Computed values

According to PET-OMAD-S (machine-learned potential), NbPdSi2 (space group P21/m) (at 6 GPa) has a cell volume per atom of 14.4 Å3/atom. According to PBE, In₂NAs (space group Pmn2₁, no. 31) has a cell volume per atom of 21.7 Å3/atom. At the PET-MAD-S 1.6 (machine-learned potential) level, Hf4AlGa (space group P4/mcc) shows a cell volume per atom of 19.9 Å3/atom. At the MACE-MPA-0 (machine-learned potential) level, Fe₂CoNi (space group Pmmm, no. 47) shows a cell volume per atom of 11.5 Å3/atom. At the rigid-ion Morse (force field) level, Sn₃GeO₈ (space group Immm, no. 71) shows a cell volume per atom of 11.3 Å3/atom. At the SCAN level, lead(IV) sulfide (space group I4/mcm, no. 140) (+0.5% biaxial strain in the (100) plane) shows a cell volume per atom of 23.6 Å3/atom. At the revPBE+D3 level, magnesium bromide (space group R-3m, no. 166) shows a cell volume per atom of 26.9 Å3/atom. At the r2SCAN level, sodium iron arsenide (space group P4/nmm, no. 129) (remark: doubtful) shows a cell volume per atom of 17.3 Å3/atom. At the PBEsol+D3(BJ) level, Ga₂AlP₃ (space group P6₃mc, no. 186) shows a cell volume per atom of 19.7 Å3/atom. At the PBEsol level, magnesium manganite (space group I4₁/a, no. 88) (remark: not the ground state) shows a cell volume per atom of 10.7 Å3/atom. Experimentally, MgMn2O4 (I41/amd) has a volume of 10.88 Å³/atom (diffraction). At the PBE level, SrCaZr₂O₆ (space group P4/mmm, no. 123) shows a cell volume per atom of 14.3 Å3/atom. According to LDA, CsNC (space group Amm2, no. 38) has a cell volume per atom of 22.7 Å3/atom. At the PBEsol level, MgCdZn₄O₆ (space group P3m1, no. 156) (+1% uniaxial strain along [1-100]) shows a cell volume per atom of 12.6 Å3/atom. According to PET-OMAD-S (machine-learned potential), cubic Laves phase LuAl2 (space group Fd-3m) has a cell volume per atom of 18.8 Å3/atom. At the PBEsol level, Mn₃Ni₃AsP₂ (space group P-6, no. 174) (-2.4% biaxial strain in the (0001) plane) shows a cell volume per atom of 11.2 Å3/atom. At the PET-OMat-S (machine-learned potential) level, trisodium hexafluoroaluminate (space group Fm-3m, no. 225) shows a cell volume per atom of 12.9 Å3/atom. In experiments on Na3AlF6 (P21/c), the volume is 11.74 Å³/atom (diffraction).